Calculated properties

- rhombohedral In2AlGaO6 in R3, #146, at 3 GPa: MACE-MPA-0 (machine-learned potential) average volume per atom 10.8 Å³/atom
- orthorhombic SnGeSi2O8 in Cmmm, #65, +1.6% biaxial strain in the (001) plane: DFT-PBE average volume per atom 9.8 Å³/atom
- Li2AuBi in F-43m, at 2.5 GPa: DFT-PBE average volume per atom 18.9 Å³/atom; vs observed: Li2AuBi (F-43m) at ambient pressure: volume = 18.38 Å³/atom (diffraction)
- orthorhombic SrTiPt2Ga2 in Imm2, #44, at 1 GPa: DFT-PBEsol average volume per atom 19.0 Å³/atom
- Ba2YTaO6 in Fm-3m: DFT-PBE average volume per atom 15.4 Å³/atom
- MgSiO3 in R3c, -1.6% uniaxial strain along [1-100]: DFT-PBEsol average volume per atom 8.4 Å³/atom; vs observed: unstrained MgSiO3 (Pbca): volume = 10.41 Å³/atom (diffraction)
- LaAg2In in Fm-3m, +1.5% biaxial strain in the (110) plane: DFT-r2SCAN average volume per atom 23.6 Å³/atom; vs observed: unstrained LaAg2In (Fm-3m): volume = 22.90 Å³/atom (diffraction)
- orthorhombic VWN2 in Imm2, #44, +2% biaxial strain in the (010) plane: DFT-PBEsol average volume per atom 9.6 Å³/atom
- cubic Na2O (disodium oxide) in Pn-3m, #224: DFT-r2SCAN average volume per atom 20.7 Å³/atom; vs observed: Na2O (Fm-3m): volume = 14.25 Å³/atom (diffraction)
- β-Si3N4 in P63/m, started as P63/m: MACE-MPA-0 (machine-learned potential) average volume per atom 10.6 Å³/atom; vs observed: volume = 10.39 Å³/atom (200 K, diffraction)
- tetragonal Co2B (dicobalt boride) in I4/mcm, #140: SevenNet-l3i5 (machine-learned potential) average volume per atom 8.7 Å³/atom; vs observed: volume = 8.85 Å³/atom (diffraction)
- tetragonal Pb2BiAsO6 in P4/mmm, #123: DFT-PBEsol average volume per atom 14.3 Å³/atom
- trigonal MnFeCo in P3m1, #156, +0.8% uniaxial strain along [11-20]: MACE-MPA-0 (machine-learned potential) average volume per atom 10.8 Å³/atom
- rhombohedral AgInSe2 (silver indium diselenide) in R-3m, #166: optB88-vdW average volume per atom 23.4 Å³/atom; vs observed: AgInSe2 (I-42d): volume = 27.27 Å³/atom (diffraction)
- InAl3O6 in Cm: DFT-PBEsol average volume per atom 10.0 Å³/atom
- Zr3TiNb2N6 in Pm, +3% uniaxial strain along [100]: DFT-PBE average volume per atom 11.5 Å³/atom
- rhombohedral PbGe9 in R3m, #160: MACE-MPA-0 (machine-learned potential) average volume per atom 25.0 Å³/atom
- tetragonal Ni4MnCu3 in I4/mmm, #139, +1% biaxial strain in the (001) plane: MACE-MPA-0 (machine-learned potential) average volume per atom 11.8 Å³/atom
- rhombohedral Zn2SeTe in R3m, #160: MACE-MPA-0 (machine-learned potential) average volume per atom 26.7 Å³/atom
- double perovskite strontium nickel molybdate in I4/m, #87: PBE+U average volume per atom 12.6 Å³/atom; vs observed: volume = 12.16 Å³/atom (diffraction)
- zinc-blende CdSe in F-43m, -1% uniaxial strain along [110]: rVV10 average volume per atom 30.0 Å³/atom; vs observed: unstrained CdSe (P63mc): volume = 28.05 Å³/atom (diffraction)
- trigonal Zr2Si3C3Sn2 in P3m1, #156: DFT-PBEsol average volume per atom 16.2 Å³/atom
- cubic NiPt in Pm-3m, #221, at 1.5 GPa: MEAM (force field) average volume per atom 12.7 Å³/atom
- antifluorite magnesium stannide: optB88-vdW average volume per atom 26.4 Å³/atom; vs observed: volume = 25.80 Å³/atom (diffraction)
- monoclinic Mg5ZnO6 in C2/m, #12: PET-MAD-S 1.6 (machine-learned potential) average volume per atom 9.3 Å³/atom
- rhombohedral NaMoO2 in R-3m, #166: DFT-PBEsol average volume per atom 10.2 Å³/atom
- orthorhombic WAg in Pmma, #51: PET-OMAD-S (machine-learned potential) average volume per atom 16.0 Å³/atom
- monoclinic GeSi6C in Pm, #6, +1.6% uniaxial strain along [010]: MACE-MPA-0 (machine-learned potential) average volume per atom 18.1 Å³/atom
- Sn2TiTaO6 in Pmm2: DFT-PBEsol average volume per atom 12.7 Å³/atom
- tetragonal HfTi3N4 in P4/mmm, #123, +3% biaxial strain in the (100) plane: DFT-PBE average volume per atom 10.7 Å³/atom
- rhombohedral TiNbCN in R3m, #160: DFT-PBEsol average volume per atom 10.2 Å³/atom
- monoclinic Ag3In4Sn in Pm, #6, -1% uniaxial strain along [001]: DFT-PBEsol average volume per atom 22.1 Å³/atom